Task: estimate the PBE0@PBE result for a N atom occupying an O lattice site (3-fold site) in K3 Nb1 O8 [#121] (1 in 16).
Answer: computed largest energy gap near the Fermi level 3.984 eV, computed ε(lowest unoccupied) − ε(highest occupied) 3.984 eV, total magnetic moment per cell 1 Bohr magnetons and maximum site-projected spin moment 0.247 Bohr magnetons

Task: estimate the PBE0@PBE result for a neutral Zn interstitial in 6H-ZnS [P63mc] (36-atom cell).
Answer: computed largest energy gap near the Fermi level 1.863 eV and computed ε(lowest unoccupied) − ε(highest occupied) 1.783 eV
Experimentally, undoped ZnS (6H, P63mc) has a band gap of 3.84 eV.

Q: What does DFT (LDA) give for a neutral C-site vacancy in smithsonite (zinc carbonate) [#167] (40-atom cell)?
A: The computed largest energy gap near the Fermi level is 2.286 eV and the computed ε(lowest unoccupied) − ε(highest occupied) is 0.000 eV.

Q: What does hybrid DFT (HSE06) give for the neutral Si self-interstitial in Ge2 Si1 [#156] (36-atom cell)?
A: The computed largest energy gap near the Fermi level is 0.523 eV and the computed ε(lowest unoccupied) − ε(highest occupied) is 0.098 eV.

Q: What does PBE0+D4 give for a Zn atom occupying a Li lattice site in LiCl (lithium chloride) [#71] (under +1.5% of biaxial strain in the (110) plane, 1 in 27)?
A: The computed largest energy gap near the Fermi level is 4.318 eV, the computed ε(lowest unoccupied) − ε(highest occupied) is 2.050 eV, the total magnetic moment per cell is 1 Bohr magnetons and the maximum site-projected spin moment is 0.400 Bohr magnetons.
Measurements on undoped LiCl (rock salt, Fm-3m) find a band gap of 9.4 eV (mostly low-temperature values).

Task: estimate the PBE+D3(BJ) result for a Ge atom occupying an As lattice site (6-fold site) in As2S3 (arsenic(III) sulfide) [#12] (1 in 12) (remark: doubtful: the moment doesn't fit the electron count, so bands are partly filled on this k-mesh).
Answer: computed largest energy gap near the Fermi level 0.203 eV and computed ε(lowest unoccupied) − ε(highest occupied) 0.000 eV
When undoped As2S3 (monoclinic, P21/c) is measured, the band gap is 2.5 eV.

Q: What does mBJ give for a neutral H interstitial in In2GeSiO7 [Cm] (33-atom cell)?
A: The computed largest energy gap near the Fermi level is 4.446 eV and the computed ε(lowest unoccupied) − ε(highest occupied) is 0.000 eV.

Task: estimate the PBE+D3(BJ) result for Na2SeO4 (sodium selenate) [#70].
Answer: computed largest energy gap near the Fermi level 3.288 eV and computed ε(lowest unoccupied) − ε(highest occupied) 3.288 eV

Q: What does DFT-PBE give for a neutral Ge-on-Te antisite defect (next to 6 Ge) in Ge2 Sb1 Sc1 Te5 [#156] (36-atom cell)?
A: The computed largest energy gap near the Fermi level is 0.330 eV and the computed ε(lowest unoccupied) − ε(highest occupied) is 0.000 eV.

Task: estimate the AM05 result for β-indium(I) chloride.
Answer: computed largest energy gap near the Fermi level 1.467 eV and computed ε(lowest unoccupied) − ε(highest occupied) 1.467 eV

Q: What does DFT (r2SCAN) give for a neutral Te-site vacancy in Cl1 Cu3 S3 Te1 [#160] (32-atom cell)?
A: The computed largest energy gap near the Fermi level is 0.696 eV and the computed ε(lowest unoccupied) − ε(highest occupied) is 0.000 eV.

Task: estimate the DFT (r2SCAN) result for As substituting for Ge in GeSi5 [P2/m] (1 in 4).
Answer: computed largest energy gap near the Fermi level 0.540 eV and computed ε(lowest unoccupied) − ε(highest occupied) 0.000 eV

Task: estimate the hybrid DFT (HSE06) result for MnS (manganese(II) sulfide) [#166].
Answer: computed largest energy gap near the Fermi level 2.868 eV, computed ε(lowest unoccupied) − ε(highest occupied) 2.868 eV and maximum site-projected spin moment 4.405 Bohr magnetons
In the lab, MnS (α, Fm-3m) shows an ordered moment of 5 μB (for Mn, low temperature, neutron diffraction).

Q: What does HSE06@PBE give for a neutral Mg-on-Ta antisite defect in Mg2 Mo1 O6 Ta1 [#146] (40-atom cell) (remark: not the ground state)?
A: The computed largest energy gap near the Fermi level is 1.138 eV, the computed ε(lowest unoccupied) − ε(highest occupied) is 1.138 eV, the total magnetic moment per cell is 9 Bohr magnetons and the maximum site-projected spin moment is 2.237 Bohr magnetons.

Q: What does PW91 give for AlGaZnO4 [R3m]?
A: The computed largest energy gap near the Fermi level is 1.822 eV and the computed ε(lowest unoccupied) − ε(highest occupied) is 1.822 eV.

Q: What does WC give for an I atom occupying a S lattice site (site 1 of 5) in ordered Mg0.2Zn0.8S [#160] (20% I)?
A: The computed largest energy gap near the Fermi level is 1.347 eV and the computed ε(lowest unoccupied) − ε(highest occupied) is 0.000 eV.

Q: What does revTPSS give for a neutral N-site vacancy (site 3 of 4) in Ge1 Mg2 N4 Si1 [#7] (32-atom cell)?
A: The computed largest energy gap near the Fermi level is 1.711 eV and the computed ε(lowest unoccupied) − ε(highest occupied) is 0.420 eV.

Task: estimate the DFT (LDA) result for β-GaSe [P63/mmc].
Answer: computed largest energy gap near the Fermi level 0.620 eV and computed ε(lowest unoccupied) − ε(highest occupied) 0.620 eV
In the lab, GaSe (P63/mmc) shows a band gap of 1.92 eV (powder, diffuse reflectance).

Q: What does PBE0 give for Ta2O5 (tantala) [#65]?
A: The computed largest energy gap near the Fermi level is 4.289 eV and the computed ε(lowest unoccupied) − ε(highest occupied) is 4.289 eV.
In experiments on Ta2O5 (phase not stated), the band gap is 3.9 eV.

Task: estimate the DFT-PBE result for a Ge atom occupying a P lattice site in Na1 P1 Sn1 [#36] (under +1% of biaxial strain in the (10-10) plane (on the ordered crystal's own axes), 1 in 8).
Answer: computed largest energy gap near the Fermi level 0.396 eV and computed ε(lowest unoccupied) − ε(highest occupied) 0.000 eV
Experimentally, undoped Na1 P1 Sn1 (P63mc) has a band gap of 0.95 eV (powder, diffuse reflectance).

Task: estimate the HSE06@PBE result for LiGaTe2 (lithium gallium telluride) [#115].
Answer: computed largest energy gap near the Fermi level 1.383 eV and computed ε(lowest unoccupied) − ε(highest occupied) 1.383 eV
In the lab, LiGaTe2 (chalcopyrite, I-42d) shows a band gap of 2.31 eV.

Task: estimate the PBE+D3(BJ) result for a P atom occupying a S lattice site in molybdenite (molybdenum disulphide) [#194] (under +0.75% of biaxial strain in the (0001) plane, 1 in 16).
Answer: computed largest energy gap near the Fermi level 0.411 eV and computed ε(lowest unoccupied) − ε(highest occupied) 0.000 eV

Task: estimate the PW91 result for N substituting for O (site 2 of 4) in monoclinic AlNbO4 [C2/m] (1 in 32).
Answer: computed largest energy gap near the Fermi level 2.005 eV and computed ε(lowest unoccupied) − ε(highest occupied) 0.803 eV

Q: What does PW91 give for BiSeCl (bismuth selenochloride) [#62]?
A: The computed largest energy gap near the Fermi level is 1.561 eV and the computed ε(lowest unoccupied) − ε(highest occupied) is 1.561 eV.